{"formula": "NiNbSi", "sg": "F4̄3m", "xc": "r²SCAN", "heat of formation [eV atom⁻¹]": -0.42}
{"formula": "Ti₂HfPb₃O₉", "sg": "Cmmm", "xc": "AM05", "calculated direct band gap [eV]": 2.095}
{"formula": "GaCdNi₄Mn₂", "sg": "R3̄m", "case": "in the unit cell of Mn₂Ni₄InGa", "xc": "vdW-DF-cx", "total magnetic moment per atom [μB per atom]": 1.04}
{"formula": "KLiH2S2", "sg": "P-4m2", "case": "at 12 GPa", "xc": "PET-OMAD-S (machine-learned potential)", "remark": "without LO-TO splitting", "highest optical phonon frequency at Γ [cm⁻¹]": 2398}
{"formula": "γ-Y2Si2O7", "sg": "P21/c", "xc": "PBEsol", "remark": "doubtful", "hole effective mass mh* harmonically averaged over directions [mₑ]": 2.261}
{"formula": "AlInO₃", "sg": "Cc", "xc": "revPBE", "calculated direct band gap [eV]": 2.416}
{"formula": "Cd₂AsF", "sg": "R3̄m", "case": "10 GPa", "xc": "PBEsol", "density [g/cm³]": 8.457, "Cd-site bond length averaged over the 14 nearest neighbours [angstrom]": 2.913}
{"formula": "In3Ga", "sg": "Cmmm", "case": "-4.5% biaxial strain in the (100) plane", "xc": "PBEsol", "density of electronic states g(E) within roughly 0.2 eV on either side of the Fermi level [states/eV per atom]": 0.446, "average Fermi velocity [10⁵ m/s]": 11.10, "direction-averaged in-plane stress σip (positive for tension) [GPa]": -1.823}
{"formula": "tantalum", "sg": "Im3̄m", "measured": "volume 18.01 Å³/atom (diffraction)", "xc": "spline MEAM (force field)", "volume per atom [A^3/atom]": 18.4}
{"formula": "MgSrS₂", "sg": "R3̄m", "xc": "PBE", "hole effective mass mh* harmonically averaged over directions [mₑ]": 0.477, "Hill-averaged shear modulus GH [GPa]": 33.05, "VRH Young's modulus [GPa]": 83.57, "elastic constant C11 [GPa]": 98.02, "elastic constant C12 [GPa]": 40.80}
{"formula": "α-quartz germanium dioxide", "sg": "P3₁21", "measured": "band gap 6.6 eV (hexagonal, quartz type)", "xc": "r²SCAN", "calculated Eg [eV]": 3.85}
{"formula": "Ge₃C₂", "sg": "Imm2", "case": "8 GPa", "xc": "optB86b-vdW", "density of electronic states g(E) within roughly 0.2 eV on either side of the Fermi level [states/eV per atom]": 0.134}
{"formula": "ZnCoO₂", "sg": "Cm", "case": "under biaxial strain of -2.25% in the (001) plane", "xc": "PET-OMat-S (machine-learned potential)", "energy relative to the unstrained structure [meV/atom]": 8.919, "direction-averaged in-plane stress σip (positive for tension) [GPa]": -5.156}
{"formula": "AlNb₂C MAX phase", "sg": "P6₃/mmc", "xc": "PBE", "heat of formation [eV atom⁻¹]": -0.60}
{"formula": "Nb₂TiN₃", "sg": "P3̄m1", "xc": "PBEsol", "heat of formation [eV atom⁻¹]": -1.47}
{"formula": "AsSbSTe2", "case": "sheet", "xc": "PBEsol", "remark": "doubtful", "ionization energy [eV]": 5.76}
{"formula": "ordered InTe₀.₂₅Se₀.₅S₀.₂₅", "sg": "P3m1", "xc": "MACE-MPA-0+D3(BJ) (machine-learned potential)", "Hill-averaged shear modulus GH [GPa]": 12.19, "VRH Young's modulus [GPa]": 31.50, "elastic constant C11 [GPa]": 57.19, "elastic constant C12 [GPa]": 21.95, "elastic constant C13 [GPa]": 11.65, "elastic constant C33 [GPa]": 33.97}
{"formula": "SnCa", "sg": "Cmcm", "xc": "PBE", "volume per atom [A^3/atom]": 30.7}
{"formula": "Ag2H2PCl", "sg": "Pm", "case": "+1% biaxial strain in the (100) plane, other dimensions held", "xc": "PBE+D3(BJ)", "mean nearest-neighbour distance [angstrom]": 1.680, "min. Cl–1NN distance [angstrom]": 1.397, "longest Cl–neighbour distance in the first coordination sphere [angstrom]": 1.397}
{"formula": "trirutile magnesium tantalate", "case": "16 GPa", "xc": "GLLB-SC", "electron effective mass m* [mₑ]": 1.61}
{"formula": "Pt₃TeSe₅", "sg": "P3m1", "xc": "optB88-vdW", "density of electronic states g(E) within roughly 0.2 eV on either side of the Fermi level [states/eV per atom]": 0.269}
{"formula": "indium nitride", "case": "under biaxial strain of -2.25% in the (101̄0) plane", "xc": "GFN1-xTB (tight binding)", "energy relative to the unstrained structure [meV/atom]": 7.103, "direction-averaged in-plane stress σip (positive for tension) [GPa]": -2.943}
{"formula": "CsBiO3", "sg": "Pm-3m", "case": "-0.8% uniaxial strain along [001]", "xc": "revPBE+D3(BJ)", "calculated Eg [eV]": 0.00}
{"formula": "ordered Ga₀.₅Al₀.₅Sb₀.₂₅As₀.₇₅", "sg": "Amm2", "case": "+0.75% uniaxial deformation along [010]", "xc": "PBEsol", "longest Sb–neighbour distance in the first coordination sphere [angstrom]": 2.598, "strain averaged over the two transverse directions [%]": -0.188}
{"formula": "ordered Sc₀.₅Al₀.₅N", "sg": "P3m1", "xc": "PBEsol", "minimum optical phonon frequency ω_min at the Γ point (imaginary modes negative) [cm⁻¹]": 207.4, "mean electronic dielectric constant ε∞": 5.936}
{"formula": "TaNbO5", "sg": "Pmm2", "case": "-2% biaxial strain in the (100) plane", "xc": "HSE06@PBE", "calculated Eg [eV]": 3.74}
{"formula": "SiS2-type beryllium bromide", "measured": "volume 26.77 Å³/atom (diffraction)", "xc": "LDA", "volume per atom [A^3/atom]": 24.1}
{"formula": "Co₃ZrB₂", "sg": "P6/mmm", "xc": "PBEsol", "density of electronic states g(E) within roughly 0.2 eV on either side of the Fermi level [states/eV per atom]": 0.501}
{"formula": "NbCuO₃", "sg": "R3̄c", "case": "under biaxial strain of -2% in the (0001) plane", "xc": "PBE", "remark": "doubtful", "direction-averaged in-plane stress σip (positive for tension) [GPa]": -6.610}
{"formula": "ordered Cd₀.₅Hg₀.₅S", "sg": "P3m1", "case": "under biaxial strain of +1.6% in the (101̄0) plane", "xc": "Stillinger-Weber (force field)", "minimum optical phonon frequency ω_min at the Γ point (imaginary modes negative) [cm⁻¹]": 73.39}
{"formula": "ordered In₀.₈Ga₀.₂P", "sg": "R3m", "xc": "PBEsol", "heat of formation [eV atom⁻¹]": -0.23}
{"formula": "MgSnO2", "sg": "Pm", "xc": "rev-vdW-DF2", "hole effective mass mh* harmonically averaged over directions [mₑ]": 0.835}